Computed values

DFT-r2SCAN predicts that a neutral Nb-on-Ni antisite in NbCo4Ni in F-43m (24-atom cell) has a density of states within about 0.4 eV of the Fermi energy of 0.966 states/eV per atom, a spin polarization near E_F of -32.07 % and a largest single-site spin moment (m_max) of 1.760 μB.
DFT-PBEsol gives the (11-20) InMnVF6 surface in No. 149 (8.2 Å film) a magnetization M of 0.8 μB per atom.
DFT-r2SCAN predicts that the (10-10) surface of Ca3PdIn3Ge2 in P-62m (6.3 Å film) has a work function Φ of 3.5 eV.
HSE06+D3 gives AgNCO in No. 63 a unit-cell edge length a of 4.018 Å, a cell length b of 10.82 Å and a unit-cell edge length c of 5.857 Å. In the lab, it shows a = 3.88, b = 10.752, c = 5.804 Å (crystal structure redetermination, on the paper's own axes).
DFT-r2SCAN gives Bi2AsSe in No. 166 a unit-cell edge length a of 4.127 Å, a unit-cell edge length c of 22.45 Å, a volumetric mass density of 8.603 g/cc, a mean nearest-neighbor separation of 3.004 Å and a min. internuclear distance of 2.978 Å.
sX-LDA predicts that the (100) Sr2HgAsSb surface in No. 36 (4.6 Å film) has a calculated energy band gap of 0.4 eV.
DFT-r2SCAN predicts that Mn2Fe3Co2 in No. 12 has a magnetization M of 2.7 μB per atom.
PBE0-1/3 predicts that Au substituting for Cu (site 2 of 2) in Cu2ZnSnS4 in I-4 (1 in 8) has a calculated gap between the highest occupied and lowest unoccupied levels of 2.518 eV.
DFT-r2SCAN predicts that a neutral Al-on-Co antisite (site 3 of 3) in Co6AlGe in P4/mmm (32-atom cell, from the pure elements) has an E_form of 0.6 eV.
DFT (LDA) predicts that neutral antisite antimony on the gallium sublattice (site 2 of 3) in Ga5Al2Sb7 in No. 1 (28-atom cell, from the pure elements) (remark: doubtful: it includes the strain energy of another functional's geometry) has an E_form of 1.6 eV.
GW (G0W0@HSE06) gives Ca2AlCrF10 in No. 2 a calculated energy band gap of 8.5 eV.
DFT (LDA) predicts that a two-dimensional crystal of FeOCl-type ZrNCl (2 layers) has a calculated energy band gap of 1.8 eV. In the lab, bulk ZrNCl (R-3m) shows a band gap of 3.0 eV.
DFT-r2SCAN predicts that the (001) SrPb2F6 surface in No. 71 (18.6 Å film) has a γ_surf of 0.3 J m-2.
DFT-PBEsol predicts that neutral interstitial hydrogen in BaRh2B2 in No. 139 (25-atom cell, from the pure elements) has an E_form of -0.6 eV.
DFT-PBEsol gives a slab model of the (010) surface of Ba3IrO6 (about 12 Å thick (on the ordered crystal's own axes), with S for the outermost O) a work function Φ of 3.9 eV.
DFT-r2SCAN predicts that a two-dimensional crystal of Ta2W3S8Se2 in No. 8 (1 layer) has an ionization potential (IP) of 5.8 eV.